DFT results

Task: estimate the HSE06 result for monoclinic Mn$_4$P$_3$ (C2/m) (at p = 3 GPa).
Answer: calculated E$_g$ 0.00 eV

Q: What does CAM-B3LYP give for orthorhombic dibismuth triselenide (Bi$_2$Se$_3$) (Pccn)?
A: The calculated E$_g$ is 4.23 eV.
When Bi2Se3 (trigonal layered, R-3m) is measured, the band gap is 0.2 eV (optical measurement).

Q: What does HSE06+D3 give for Br (Fmmm)?
A: The calculated E$_g$ is 1.80 eV.

Q: What does PBEsol give for LaZnGe (P63/mmc) (on the lattice of CaZnGe)?
A: The calculated E$_g$ is 0.00 eV.